Calculated properties

crystal & space group & system & method & remark & result & observed \\
\hline
NbVAl6 & P4/mmm & - & r2SCAN-L & - & formation energy -0.40 eV/atom & - \\
Cd3HgTe4 & R3m & - & DFT-PBEsol & - & lowest optical phonon at the zone centre (negative if imaginary) 19.97 cm⁻¹; lattice thermal conductivity across the c axis at 300 K 2.487 W/(m K) & - \\
hexagonal ordered In$_{0.5}$Al$_{0.5}$Ag$_3$ & P-6m2 & - & DFT (r2SCAN) & - & density 9.350 g/cm³; mean distance to the nearest neighbour 2.888 Å; lattice constant a 5.850 Å; lattice constant c 4.728 Å; mean distance from the In site to its 12 nearest neighbours 2.921 Å & - \\
rhombohedral lutetium indium gallium nitride Lu$_2$In$_2$GaN$_5$ & R-3m & - & hybrid DFT (HSE06) & - & calculated band gap 2.29 eV & - \\
tetragonal manganese aluminum germanide Mn$_2$AlGe & I4mm & +1% [110] uniaxial strain & HSEsol & - & calculated band gap 0.00 eV & - \\
orthorhombic In1 P3 S3 Tl4 & Pmm2 & - & PET-OMat-S (machine-learned potential) & - & bulk modulus 27 GPa & - \\
Zn2STe & P3m1 & -2.4% biaxial strain in the (11-20) plane & PET-OMat-S (machine-learned potential) & without LO-TO splitting & highest zone-center phonon frequency 323 cm-1 & - \\
orthorhombic rubidium palladium sulfide Rb$_2$PdS$_2$ & Immm & -0.5% [100] uniaxial strain & DFT-PBEsol & - & static dielectric constant 9.3 & - \\
tetragonal iridium nickel silicide Ir$_3$NiSi$_2$ & P-4m2 & - & DFT (r2SCAN) & - & volume 14.2 Å³/atom & - \\
hexagonal copper magnesium arsenide CuMgAs & P6$_3$mc & - & DFT (LDA) & - & volume 18.7 Å³/atom & CuMgAs (P4/nmm): volume = 16.31 Å³/atom (diffraction) \\
tetragonal barium lithium selenide BaLi$_2$Se$_2$ & I4/mmm & - & WC & - & calculated smallest direct gap 1.534 eV & - \\
trigonal Mo3 S2 Se6 Sn1 & P3m1 & - & r2SCAN+D3(BJ) & without LO-TO splitting & highest zone-center phonon frequency 425 cm-1 & - \\
monoclinic Ag1 Li2 P1 S1 Se3 & Cm & - & hybrid DFT (HSE06) & - & calculated band gap 2.53 eV & - \\
LiZnPtSn & F-43m & - & DFT (r2SCAN) & - & density of states within about 0.2 eV of the Fermi level 0.252 states/eV per atom; mean Fermi velocity 10.35 10⁵ m/s & - \\
FePt2Zn & P4/mmm & - & DFT-PBEsol & - & net magnetic moment 0.85 μB/atom & - \\
hexagonal lithium copper sulfide LiCuS & P6$_3$/mmc & - & hybrid DFT (HSE06) & without LO-TO splitting & highest zone-center phonon frequency 360 cm-1 & - \\